{"compound": "RhCo2Ir9", "space_group": "#123", "method": "r²SCAN", "calculated energy band gap [eV]": 0.00}
{"compound": "Ru7Sn3", "space_group": "#12", "method": "PBEsol", "remark": "without LO-TO splitting", "top zone-centre optical mode [cm^-1]": 247}
{"compound": "SrMg2Ag2", "space_group": "#139", "method": "HISS", "density of states within about 0.2 eV of the Fermi energy [states/eV per atom]": 0.489}
{"compound": "Ti3Se5", "space_group": "#15", "system": "+3.6% uniaxial strain along [010]", "method": "PBEsol", "cell volume per atom [Å^3/atom]": 20.2}
{"compound": "cubic Cs2ZrI6", "method": "PET-OMat-S (machine-learned potential)", "cell volume per atom [Å^3/atom]": 48.3}
{"compound": "PbMgSn2SeS3", "space_group": "#8", "system": "on the lattice of PbCdSn2SeS3", "method": "PBEsol", "calculated energy band gap [eV]": 0.38}
{"compound": "1T-SiTe2", "system": "+1.5% uniaxial strain along [11-20]", "method": "r2SCAN+D3(BJ)", "density of states within about 0.2 eV of the Fermi energy [states/eV per atom]": 0.387, "average electron speed at the Fermi level [10⁵ m/s]": 5.062, "energy relative to the unstrained structure [meV/atom]": 0.750, "σ (uniaxial, tension positive) [GPa]": 0.620}
{"compound": "ordered K0.5Rb2.5AgBr2", "space_group": "#12", "method": "r²SCAN", "electron effective mass m* [m_e]": 0.69}
{"compound": "Y4Zn4AlPb", "space_group": "#83", "system": "-2.4% biaxial strain in the (100) plane", "method": "LDA", "density of states within about 0.2 eV of the Fermi energy [states/eV per atom]": 0.687}
{"compound": "Ta2O5", "space_group": "C2/m", "method": "r²SCAN", "remark": "doubtful: it relaxed to a cell whose proportions differ from the given one's by over 8%", "cell volume per atom [Å^3/atom]": 17.5, "experiment": "Ta2O5 (Pmmm): volume 12.73 Å³/atom (diffraction)"}
{"compound": "TaWCSi", "space_group": "R3m", "method": "r²SCAN", "formation energy per atom [eV atom⁻¹]": -0.10}
{"compound": "Al2NP", "space_group": "Pmn21", "method": "PBEsol", "wavenumber of the lowest-lying optical phonon at the Brillouin zone centre (negative if imaginary) [cm^-1]": 83.39}
{"compound": "IrAu5", "space_group": "#65", "method": "PBEsol", "density of states within about 0.2 eV of the Fermi energy [states/eV per atom]": 0.656}
{"compound": "Fe4Pt4Ni", "space_group": "#139", "system": "at 16 GPa", "method": "HSE06", "calculated energy band gap [eV]": 0.00}
{"compound": "MgZn2O3", "space_group": "#119", "system": "+2% biaxial strain in the (110) plane, other dimensions held", "method": "r²SCAN", "calculated energy band gap [eV]": 1.83, "experiment": "MgZn2O3 (alloy, P63mc): band gap 3.99 eV (film, optical transmission)"}
{"compound": "NaClF6", "space_group": "#166", "method": "SevenNet-0 (machine-learned potential)", "formation energy per atom [eV atom⁻¹]": -1.07}
{"compound": "NdSCl", "space_group": "#129", "method": "HSE06", "net magnetic moment μ [μ_B/atom]": 1.00}
{"compound": "CaRhO6Br", "space_group": "#149", "method": "PBEsol", "second-order elastic constant C13 [GPa]": 57.30, "second-order elastic constant C33 [GPa]": 116.2, "second-order elastic constant C44 [GPa]": 46.56, "ν_H": 0.279, "aggregate compressional wave velocity V_P [km/s]": 6.136, "transverse sound velocity v_t of the polycrystalline aggregate [km/s]": 3.399}
{"compound": "PbSn2ZnTe4", "space_group": "#25", "system": "at 0.5 GPa", "method": "r²SCAN", "maximum first-shell bond length around tellurium [angstrom]": 3.461, "relative volume change [%]": -1.634}
{"compound": "Sn5Ge10Pb", "space_group": "#156", "system": "+2% biaxial strain in the (0001) plane", "method": "PBEsol", "density of states within about 0.4 eV of the Fermi energy [states/eV per atom]": 0.139, "⟨σ_∥⟩ (tension positive) [GPa]": 2.075}
{"compound": "CrRu2Rh6", "space_group": "#12", "system": "+1.2% biaxial strain in the (001) plane", "method": "PBEsol+DMFT", "calculated energy band gap [eV]": 0.00}
{"compound": "SiS2", "space_group": "Pa-3", "method": "r2SCAN+rVV10", "remark": "doubtful: it includes the strain energy of another functional's geometry", "E − E(C2/m) [meV/atom]": 293.2}
{"compound": "InAlTeSe2", "space_group": "Cm", "method": "r2SCAN+D3(BJ)", "m_h* (harmonic average over directions) [m_e]": 0.581, "Hill shear modulus [GPa]": 16.04, "polycrystalline Young's modulus (Hill) [GPa]": 41.11, "ν_H": 0.282}
{"compound": "MgB4", "space_group": "#62", "system": "+3.6% biaxial strain in the (001) plane, other dimensions held", "method": "MS-PBEl", "remark": "doubtful: the gap is so narrow that the bands may be inverted", "m_h* (harmonic average over directions) [m_e]": 0.192}
{"compound": "Hf4Co2NiPt", "space_group": "#6", "system": "at 10 GPa", "method": "r²SCAN", "unit cell dimension a [angstrom]": 5.114, "lattice constant b [angstrom]": 4.069, "c [angstrom]": 6.316, "calculated density [g/cm3]": 14.48, "⟨d_NN⟩ [angstrom]": 2.594, "min. Ni–1NN distance [angstrom]": 2.622}
{"compound": "InPbI3", "space_group": "#63", "method": "r²SCAN", "electron effective mass m* [m_e]": 0.37}
{"compound": "Cd3WN4", "space_group": "#121", "method": "PBEsol", "bulk elastic modulus [GPa]": 130}
{"compound": "CrAg5P", "space_group": "#123", "method": "PBEsol", "remark": "not the ground state", "cell volume per atom [Å^3/atom]": 17.1}
{"compound": "SnSeO5", "space_group": "C2/c", "method": "r²SCAN", "calculated minimum direct band gap [eV]": 2.468}
{"compound": "Y2BiO2", "space_group": "#139", "method": "vdW-DF", "formation energy per atom [eV atom⁻¹]": -2.86}
{"compound": "SnSb2Te4", "space_group": "#166", "system": "+1.5% uniaxial strain along [1-100]", "method": "evGW0@r2SCAN", "remark": "doubtful", "calculated minimum direct band gap [eV]": 0.359}
{"compound": "HfTiSnS6", "space_group": "#8", "method": "HSE06+D3(BJ)", "calculated energy band gap [eV]": 1.36}